Calculated properties

BiInSe3, 2D slab, +1.6% biaxial strain in its plane | PBE+D4 | lowest zone-center optical phonon frequency (negative if imaginary): 31.47 cm^-1
monoclinic Nb6C5 | GGA-PBEsol | a-axis lattice constant: 5.441 Å | cell parameter along the b axis: 9.403 Å | c: 5.431 Å | density: 7.837 g/cc | mean nearest-neighbor separation: 2.132 Å | β angle of the conventional unit cell: 109.6 deg [experimental value: a = 5.447, b = 9.435, c = 5.447 Å (diffraction, on the paper's own axes)]
yttrium orthoniobate [P-4m2] | GGA-PBEsol | orientationally averaged effective hole mass (harmonic average): 1.414 m₀
TaWS2Te2 [Cm], +1% uniaxial strain along [010] | rev-vdW-DF2 | D(E) averaged from about 0.2 eV below to about 0.2 eV above EF: 0.688 states/eV per atom | strain energy per atom: 0.941 meV per atom | applied uniaxial stress (σ > 0 for tension): 1.480 GPa
Cs2Cu2Cl3Br3 [Cm] | GGA-PBEsol (remark: doubtful) | magnetic moment: 0.01 μB/atom
Sc2PbZrO6 [R32] | GGA-PBEsol | a-axis lattice constant: 5.647 Å | c: 13.76 Å | density: 6.349 g/cc | mean nearest-neighbor separation: 2.051 Å
yttrium monoaluminate perovskite | GGA-PBE | calculated min. direct gap: 5.794 eV
PbCdSe2 [P3m1] | LDA (remark: doubtful) | orientationally averaged effective hole mass (harmonic average): 0.572 m₀
ScCu2InO4 [C2/m], +3% uniaxial strain along [001] | r²SCAN (remark: doubtful) | orientationally averaged effective hole mass (harmonic average): 3.391 m₀
Si2CGe [R3m] | GGA-PBEsol | density of states at the Fermi level: 0.230 states/eV per atom | mean Fermi speed: 8.261 10⁵ m/s
Tb3FeB7 [Cmcm] | GGA-PBE | a-axis lattice constant: 3.426 Å | cell parameter along the b axis: 15.77 Å | c: 9.330 Å
SrCo2As2 [I4/mmm] | MACE-MPA-0 (machine-learned potential) | V/N: 18.4 Å3/atom
HfTaSi [Pnma] | AM05 | heat of formation: -0.77 eV per atom
cubic BaTiO3 [Pm-3m], -1% biaxial strain in the (111) plane | LDA | calculated min. direct gap: 1.737 eV [experimental value: unstrained BaTiO3 (Pm-3m): band gap = 3.41 eV (thermal gap from high-temperature equilibrium conductivity (above 600 C), conductivity minimum vs PO2)]
Y3Si6N11 [P4bm], at 3 GPa | GGA-PBE | V/N: 11.9 Å3/atom
ordered MgS0.5Se0.5 [P-4m2], -0.8% uniaxial strain along [001] | SevenNet-l3i5 (machine-learned potential) | strain energy per atom: 0.139 meV per atom | applied uniaxial stress (σ > 0 for tension): -0.221 GPa